First-principles data

Compound  Space group  Case  Functional  Volume [Å³ per atom]  expt.
AgAuPt₂  P2/m  -  r2SCAN+SOC  16.1  -
In₂SeY₂  C2/m  -  HISS  25.8  -
MgBe2N2  P-3m1  -  PET-OMat-S+D3(BJ) (machine-learned potential)  7.5  volume = 7.70 Å³/atom (diffraction)
Ge₅Si₃  Pm  -  r2SCAN+rVV10  21.5  -
C₃NZr₄  Cmmm  -  r2SCAN+SOC  12.8  -
LaAsO4  I41/a  -  rMS-RPBEl  13.7  -
Li₄S₆SiSn  Cm  -  HISS  20.7  -
L10 PtV  -  -2% biaxial strain in the (001) plane  PET-OMat-S (machine-learned potential)  13.9  unstrained PtV (P4/mmm): volume = 14.08 Å³/atom (diffraction)